Crystal & Space group & Case & Theory & Remark & Result & experiment \\
\hline
Hf₃VO₈ & Immm & - & PET-OMat-S (machine-learned potential) & without LO-TO splitting & highest zone-center phonon frequency 782 cm⁻¹ & - \\
ordered Sn₀.₅Si₀.₅O₂ & C222₁ & - & RPBE & - & hole mass (harmonic mean over directions) 3.917 m_e & - \\
SnCd₄SeTe₄ & R3m & cell parameters taken from SnPb₄SeTe₄ & DFT (PBEsol) & - & density of states within about 0.2 eV of the Fermi level 0.177 states/eV per atom & - \\
yavapaiite-type BaMoP₂O₈ & - & - & DFT-LDA & doubtful & density of states within about 0.4 eV of the Fermi level 0.253 states/eV per atom; spin polarisation near the Fermi level 91.80 % & - \\
VHfTaS₆ & P3m1 & ε = +2% along [1-100], all other strain components zero & PBE+D3(BJ) & - & net magnetic moment 0.1 μB per atom & - \\
Be₄CdS₅ & I-4m2 & - & DFT (PBEsol) & - & volume 16 Å³ per atom & - \\
VGe₂As & - & 2D sheet, +0.5% in-plane biaxial strain & MACE-MPA-0 (machine-learned potential) & - & energy relative to the unstrained cell 0.276 meV/atom; mean in-plane stress, positive in tension 0.264 N/m & - \\
FeNi3S8 & R-3 & - & MACE-MPA-0 (machine-learned potential) & - & formation energy -0.3 eV per atom & - \\
RuCo2NiSi8 & R3m & -3% uniaxial strain along [1-100], other dimensions held & DFT (PBE) & - & mean distance to the nearest neighbour 2.290 Å; shortest distance from Ni to its first shell of neighbours 2.301 Å; longest distance from Ni to its first shell of neighbours 2.363 Å & - \\
ordered ZnCl₁.₅Br₀.₅ & P3m1 & - & GLLB-SC & - & theoretical smallest direct gap 5.230 eV & - \\
CuSnO₂ & P4mm & - & r2SCAN+rVV10 & - & volume 16 Å³ per atom & - \\
ZrVN₂ & P4/mmm & external pressure of 2.5 GPa & DFT (PBEsol) & - & lattice constant a 3.076 Å; lattice constant c 4.353 Å; density 6.862 g/cm³; mean distance to the nearest neighbour 2.175 Å; mean distance from the Zr site to its 6 nearest neighbours 2.175 Å & - \\
SrZn₂Ge₂ & I4/mmm & - & r2SCAN meta-GGA & - & lattice constant a 4.386 Å; lattice constant c 10.55 Å; density 5.953 g/cm³; mean distance to the nearest neighbour 2.720 Å & a = 4.37, c = 10.61 Å \\
Ag₂Cu₃AuSn₂ & Pm & - & MACE-MPA-0 (machine-learned potential) & - & shear modulus (Hill average) 17.32 GPa; Young's modulus (Hill average) 48.59 GPa & - \\
ordered InSe₀.₅S₀.₅ & - & 2D sheet, +4.8% uniaxial strain along the shortest lattice vector, other dimensions fixed & PBE+D3 & doubtful & electron affinity 4.9 eV & - \\
Sc₂In₂Al₃N₇ & R3m & biaxially strained by -3% in the (0001) plane & DFT (PBEsol) & - & volume 10 Å³ per atom & - \\
Hf₂ZrNb₂N₅ & R-3m & biaxially strained by -1% in the (0001) plane & MACE-MPA-0 (machine-learned potential) & - & volume 11 Å³ per atom & - \\
Ni₂PI & Pmn2₁ & - & SevenNet-l3i5 (machine-learned potential) & - & lowest optical phonon at the zone centre (negative if imaginary) 63.56 cm⁻¹ & - \\
ordered Ge₀.₅Sn₀.₅S₀.₅Se₁.₅ & - & 2D sheet & HSE06 hybrid DFT & - & theoretical band gap 0.9 eV & - \\
KH₂PO₃Te & Cm & uniaxially strained by +1.2% along [010] & PET-MAD-S 1.6 (machine-learned potential) & - & volume 17 Å³ per atom & - \\
ordered CdTe₀.₅S₀.₅ & P4/mmm & - & MS2 & - & mean Fermi velocity 5.398 10⁵ m/s & - \\
VFe₆Co₅ & Cmmm & sheared by +4.5% between the [100] and [010] axes & revPBE & doubtful & net magnetic moment 1.9 μB per atom & - \\
Cr2Tl & I4/mmm & - & SevenNet-0 (machine-learned potential) & - & formation energy 0.6 eV per atom & - \\
ordered TaW₀.₅Mo₁.₅C₃ & Cm & - & PET-OMat-S (machine-learned potential) & - & bulk modulus 302 GPa & - \\